Benchmark for KH2PO2 (C2/c)

Volume: expt.: 14.32 Å³/atom (296 K, diffraction) | calculated: r²SCAN 14.08 Å³/atom; GGA-PBE 15.49 Å³/atom; r2SCAN+rVV10 13.48 Å³/atom